Calculated properties

crystal & symmetry & case & experimental value & theory & remark & result \\
\hline
Ag2BiGaS4 (silver bismuth gallium sulfide) & I-42m, No. 121 & with the lattice vectors of Ag2InGaS4 & - & HSE06 & - & computed energy gap 1.25 eV \\
NaAlSi (sodium aluminum silicide) & P4/nmm, No. 129 & under biaxial strain of +1% in the (001) plane & - & PET-OMat-S (machine-learned potential) & - & frequency of the lowest Γ-point optical mode (negative values denote imaginary frequencies) 106.9 cm⁻¹ \\
NiPd8In5 intermetallic & Amm2, No. 38 & with the lattice vectors of NiAg8In5 & - & r²SCAN+rVV10 & - & computed energy gap 0.00 eV \\
CrRh4CuAl2 intermetallic & P4/mmm, No. 123 & - & - & LDA & - & average volume per atom 12.7 Å³/atom \\
Sr3PbS4 (strontium lead sulfide) & P4/mmm, No. 123 & - & - & r²SCAN & - & computed energy gap 1.74 eV \\
Mn2Zr2CSi2 & I4/mmm, No. 139 & - & - & GGA-PBEsol & - & heat of formation -0.74 eV atom⁻¹ \\
HfN & P63/mmc & -0.75% uniaxial strain along [0001] & unstrained HfN (Fm-3m): volume 11.53 Å³/atom (diffraction) & HSE06 & - & average volume per atom 11.5 Å³/atom \\
HfVSb (hafnium vanadium antimonide) & I4/mmm, No. 139 & - & - & PET-OMat-S (machine-learned potential) & - & average volume per atom 19.3 Å³/atom \\
K2Cd intermetallic & P6/mmm, No. 191 & - & - & MACE-MPA-0 (machine-learned potential) & without LO-TO splitting & highest-frequency Γ mode without LO–TO splitting 109 cm⁻¹ \\
ordered WSTe0.5Se0.5 & Imm2, No. 44 & - & - & GGA-PBEsol & - & heat of formation -0.50 eV atom⁻¹ \\
Ir7In & Fm-3m & - & - & LDA & doubtful & electronic DOS in a window of about ±0.2 eV centered on the Fermi energy 0.746 states/eV per atom \\
KMgSbBr2Cl4 & C2, No. 5 & - & - & LDA & doubtful & hole eff. mass (directional harmonic avg.) 3.528 m0 \\